Simulation summary

## delafossite CuAlO₂ [R-3m]
TPSS results
remark: doubtful
hole mass (harmonic mean over directions): 1.993 m_e
experiment: hole mass = 0.6 m_e (delafossite 3R, single crystal, in the basal plane, 300 K, ARPES)

## antifluorite K₂Se, in the K₂S lattice
PBEsol results
remark: doubtful
hole mass (harmonic mean over directions): 2.487 m_e

## antifluorite Li₂Se [Fm-3m], +1.6% uniaxial strain parallel to [001]
PBEsol results
hole mass (harmonic mean over directions): 0.561 m_e
shear modulus (Hill average): 26.52 GPa
Young's modulus (Hill average): 63.12 GPa
energy relative to the unstrained cell: 0.823 meV/atom
uniaxial stress, positive in tension: 0.965 GPa

## zinc-blende ZnS [F-43m], at 6 GPa
GLLB-SC results
hole mass (harmonic mean over directions): 0.404 m_e
experiment: ZnS (zincblende, F-43m) at ambient pressure: hole mass = 0.59 m_e (300 K)

## rhombohedral NaN₃
r2SCAN results
hole mass (harmonic mean over directions): 2.215 m_e

## T2-MgAl2C2 [P-3m1]
LDA (VWN) results
hole mass (harmonic mean over directions): 0.616 m_e

## marcasite-type OsP₂ [Pnnm]
PBE results
remark: doubtful
hole mass (harmonic mean over directions): 1.061 m_e

## NaCl, under 6 GPa
PBE results
hole mass (harmonic mean over directions): 1.147 m_e

## Mg₃ZnF₈ [Immm]
PBE+D3(BJ) results
remark: doubtful
hole mass (harmonic mean over directions): 2.097 m_e

## HfPtSi [F-43m], -1.2% equibiaxial strain in (001)
vdW-DF-C09 results
hole mass (harmonic mean over directions): 0.451 m_e
energy relative to the unstrained cell: 3.829 meV/atom
mean in-plane stress, positive in tension: -2.741 GPa

## zircon-type LuPO₄ [I4₁/amd]
PBEsol results
hole mass (harmonic mean over directions): 2.981 m_e
shear modulus (Hill average): 72.14 GPa
Young's modulus (Hill average): 187.7 GPa
elastic constant C11: 294.4 GPa
elastic constant C12: 33.21 GPa
elastic constant C13: 104.2 GPa
experiment: shear modulus = 73.3 GPa (Hill average of elastic constants measured by Brillouin scattering), Young's modulus = 192.1 GPa (Hill average of elastic constants measured by Brillouin scattering), C11 = 320 GPa (Brillouin scattering), C12 = 36 GPa (Brillouin scattering), C13 = 115 GPa (Brillouin scattering)

## CuAu-ordered GaAlN₂ [P-4m2], +0.8% equibiaxial strain in (001)
LDA results
hole mass (harmonic mean over directions): 0.540 m_e
energy relative to the unstrained cell: 1.060 meV/atom
mean in-plane stress, positive in tension: 2.144 GPa

## cristobalite-type BPO₄, ε_biax = +1.5% in the (001) plane, all other strains zero
optB86b-vdW results
remark: doubtful
hole mass (harmonic mean over directions): 3.725 m_e

## PbTiO3 [P4mm], at 8 GPa
PBE results
hole mass (harmonic mean over directions): 0.452 m_e

## antifluorite Na₂O
optB88-vdW results
remark: doubtful
hole mass (harmonic mean over directions): 4.960 m_e

## HfSiC₂ [P3m1], -0.8% uniaxial strain parallel to [1-100]
PBEsol results
remark: doubtful
hole mass (harmonic mean over directions): 0.828 m_e